rhombohedral Ca2BVO6 [R3] by DFT-PBEsol -> energy of formation -2.7 eV per atom
spinel Rh2CuSe4, biaxial ε∥ = +1%, (110) plane by DFT-PBE (remark: doubtful: the average over energy may be far from the value at the Fermi level itself, and can even change the other way) -> density of states within about 0.4 eV of the Fermi level 0.444 states/eV per atom
monoclinic AlGaO3 [Cm], (001)-plane biaxial strain: +1.5%, cell clamped out of plane by SevenNet-l3i5 (machine-learned potential) -> energy relative to the unstrained cell 5.612 meV/atom, mean in-plane stress, positive in tension 5.671 GPa
TaNb2VO10 [Pm], at 8 GPa by PBE+U -> volume 13 Å³ per atom
orthorhombic Pb3HgSTe3 [Pmm2] by DFT-PBEsol (remark: without LO-TO splitting) -> top optical phonon 220 cm⁻¹
rhombohedral BiNaSSe [R3m] by PET-OMAD-S+D3(BJ) (machine-learned potential) -> shear modulus (Hill average) 25.85 GPa, Young's modulus (Hill average) 64.20 GPa, elastic constant C11 84.45 GPa, elastic constant C12 24.03 GPa, elastic constant C13 27.24 GPa, elastic constant C33 53.88 GPa
monoclinic NiPt2ZrSi4 [Pm], ε_[001] = -1.2%, uniaxial by DFT-PBEsol -> density of states within about 0.2 eV of the Fermi level 0.529 states/eV per atom, energy relative to the unstrained cell 0.614 meV/atom, uniaxial stress, positive in tension -1.081 GPa
rhombohedral ZnCsCl3 [R-3m] by DFT-PBEsol -> volume 26 Å³ per atom
rhombohedral germanium monoselenide [R3m], under 2 GPa pressure by PET-OMat-S (machine-learned potential) -> volume 23 Å³ per atom [experiment: GeSe (Pnma) at ambient pressure: volume 22.91 Å³/atom (diffraction)]
BeCo [Pm-3m] by DFT-PBE (remark: without LO-TO splitting) -> top optical phonon 523 cm⁻¹
orthorhombic PbSc2S4 [Pnma], (001)-plane biaxial strain: +2.4%, cell clamped out of plane by DFT-PBEsol -> mean electron mass 0.65 electron masses
tetragonal barium manganese arsenide (BaMn2As2) [I4/mmm], biaxial ε∥ = -0.5%, (001) plane by DFT (LDA) (remark: doubtful) -> density of states within about 0.2 eV of the Fermi level 0.410 states/eV per atom
RuAl2 [I4/mmm], at 5 GPa by DFT-PBEsol -> change in volume -2.594 %
ZrO2 [P42/nmc] by rigid-ion Morse (force field) (remark: doubtful: this method may have relaxed the cell to another structure than the given one) -> energy relative to the P21/c structure 12.64 meV/atom
orthorhombic HgSnSeTe [Pmm2], ε_[010] = +4.5%, uniaxial by DFT-r2SCAN (remark: doubtful) -> shortest distance from Se to its first shell of neighbours 2.725 Å
Pt3Au [Pm-3m] by DFT-PBEsol (remark: without LO-TO splitting) -> top optical phonon 188 cm⁻¹
hexagonal Cd3PAs [P-6m2] by PBE+D3 -> density of states within about 0.2 eV of the Fermi level 0.109 states/eV per atom
monoclinic Ni3PtGe2Si2 [Pm], biaxial ε∥ = -1.5%, (001) plane by DFT-PBEsol -> theoretical band gap 0.0 eV
PbGe3 [R3m] by DFT-PBEsol -> volume 27 Å³ per atom
corundum-type V2O3 [R-3c], +3% uniaxial strain along [0001] by DFT-PBE (remark: doubtful: the run may have ended in a false, metastable or unconverged electronic or spin state) -> density of states within about 0.2 eV of the Fermi level 0.652 states/eV per atom, spin polarisation near the Fermi level 36.21 %, largest spin moment on one atom 1.222 μB, energy relative to the unstrained cell 38.11 meV/atom, uniaxial stress, positive in tension 13.75 GPa [experiment: unstrained V2O3 (R-3c): ordered moment 1.2 μB (for V)]
β-mercuric sulfide by B3PW91 -> theoretical smallest direct gap 0.378 eV [experiment: HgS (F-43m): optical gap 0.54 eV (film, absorption edge from transmission and reflection)]
monoclinic Al6PAs5 [Pm], biaxial ε∥ = -3%, (001) plane by rSCAN -> mean electron mass 0.30 electron masses
SrFePbBi [I4/mmm] by PW91 (remark: not the ground state) -> density of states within about 0.2 eV of the Fermi level 1.042 states/eV per atom, spin polarisation near the Fermi level -32.61 %, largest spin moment on one atom 2.578 μB
tetragonal ordered In0.5Al0.5P [P-4m2], ε_[001] = +0.8%, uniaxial by GW (G₀W₀@PBE) -> theoretical smallest direct gap 2.478 eV [experiment: In0.5Al0.5P (alloy, F-43m): smallest direct gap 2.69 eV (film, 5 K)]
tetragonal ordered Al0.5Ga0.5P [P-4m2] by GFN1-xTB (tight binding) -> volume 22 Å³ per atom
tetragonal Ru9MoNb2 [P4/mmm], under 2 GPa pressure by DFT-r2SCAN -> volume 14 Å³ per atom
CoNi2SO6 [R3] by DFT-PBE -> volume 10 Å³ per atom
Hf3Zr2CN4 [Immm], +3.6% biaxial strain in the (001) plane by MACE-MPA-0 (machine-learned potential) -> volume 13 Å³ per atom
rhombohedral Ni2PdCo2 [R-3m], under 10 GPa pressure by MACE-MPA-0 (machine-learned potential) -> volume 11 Å³ per atom
GaBP2 [P3m1] by DFT-r2SCAN -> energy of formation -0.2 eV per atom
orthorhombic Sb2SiO5 [Cmc21] by DFT-PBE (remark: doubtful) -> lattice constant a 15.77 Å, lattice constant b 5.300 Å
4H-zinc(II) selenide [P63mc], biaxial ε∥ = +3.6%, (0001) plane by DFT-PBEsol -> lowest optical phonon at the zone centre (negative if imaginary) 36.86 cm⁻¹